Calculated properties

[r2SCAN+rVV10] tetragonal Rh2CuInB in P4/mmm, #123: volume = 13.4 Å³ per atom
[r2SCAN+SOC] YPd2Al3 in P6/mmm, on the lattice of YCu2Al3: density of states within about 0.2 eV of the Fermi level = 0.381 states/eV per atom
[B3PW91] orthorhombic ordered CdS0.5Te0.5 in Pmn21, #31, at p = 1.5 GPa: volume = 29.3 Å³ per atom
[LDA] tetragonal ZnPbP2 in I-42d, #122, under biaxial strain of +2% in the (001) plane: energy relative to the unstrained cell = 5.861 meV/atom, mean in-plane stress, positive in tension = 1.988 GPa
[PET-OMAD-S (machine-learned potential)] Ba2AlGa3Te8 in P-42m: transverse speed of sound in a polycrystal = 1.592 km/s, elastic Debye temperature = 163.2 K
[PBEsol+U] ScAuO2 in R-3m: hole mass (harmonic mean over directions) = 0.375 m_e, shear modulus (Hill average) = 42.62 GPa, Young's modulus (Hill average) = 117.2 GPa, elastic constant C11 = 219.9 GPa, elastic constant C12 = 80.58 GPa
[WC] tetragonal MnGaSi in I4/mmm, #139: density of states within about 0.2 eV of the Fermi level = 0.612 states/eV per atom
[rVV10] tetragonal W2S in P4/nmm, #129 (remark: without LO-TO splitting): top optical phonon = 260 cm⁻¹
[DD-RSH-CAM] Bi2O2Se in I4/mmm, +1.5% uniaxial strain along [001], other dimensions held: calculated smallest direct gap = 2.147 eV
[GW (G₀W₀@PBE)] ScAlN2 in P4/mmm: calculated band gap = 1.66 eV
[MACE-MPA-0 (machine-learned potential)] Ta4Mo3 in I4/mmm: shear modulus (Hill average) = 75.25 GPa, Young's modulus (Hill average) = 205.9 GPa, elastic constant C11 = 439.6 GPa, elastic constant C12 = 168.5 GPa, elastic constant C13 = 171.2 GPa, elastic constant C33 = 442.7 GPa
[r2SCAN] RuPt2RhAl2 in P-4m2: resistivity times mean free path, ρλ (along c) = 19.75 10⁻¹⁶ Ω m²
[PBEsol+D3] wurtzite ZnS, under biaxial strain of +1% in the (10-10) plane: calculated band gap = 2.41 eV [experiment: unstrained ZnS (2H, P63mc): band gap = 3.91 eV (2 K, gap at Gamma)]
[PBEsol] monoclinic AgCdAlTe3 in Cm, #8 (remark: without LO-TO splitting): top optical phonon = 323 cm⁻¹
[rev-vdW-DF2] monoclinic HfS3 in P21/m, #11, -3% strain applied along the [010] axis: calculated smallest direct gap = 0.915 eV [experiment: HfS3 (monoclinic ZrSe3-type, P21/m): smallest direct gap = 2.3 eV (nanostructure, UV-vis-NIR absorption)]
[HISS] orthorhombic V6MoRh in Cmmm, #65: density of states within about 0.2 eV of the Fermi level = 0.549 states/eV per atom
[HSE06] Cr2SnGe3 in Amm2: calculated band gap = 0.53 eV
[vdW-DF3-opt1] tetragonal KHI2 in I4/mcm, #140: elastic Debye temperature = 140.5 K
[PBEsol] rhombohedral Bi2S3 in R-3c, #167, +1.6% strain applied along the [0001] axis: volume = 27.3 Å³ per atom [experiment: unstrained Bi2S3 (Pnma): volume = 24.91 Å³/atom (diffraction)]
[SevenNet-0 (machine-learned potential)] monoclinic K2LuInO4 in P2/m, #10: lowest optical phonon at the zone centre (negative if imaginary) = 94.95 cm⁻¹
[r2SCAN] monoclinic YInF4 in C2/c, #15: lowest optical phonon at the zone centre (negative if imaginary) = 38.40 cm⁻¹, mean electronic relative permittivity = 2.836, long-wavelength refractive index (mean over directions) = 1.684
[AM05] orthorhombic TaMoPd2 in Cmmm, #65 (remark: doubtful: it includes the strain energy of another functional's geometry): energy of formation = -0.19 eV per atom
[BEEF-vdW] tetragonal Zr3V2Zn in P4/mmm, #123 (remark: not the ground state; doubtful): volume = 18.5 Å³ per atom
[HSE06] rhombohedral Sr2AsCl in R-3m, #166, under biaxial strain of +1% in the (0001) plane: calculated smallest direct gap = 2.061 eV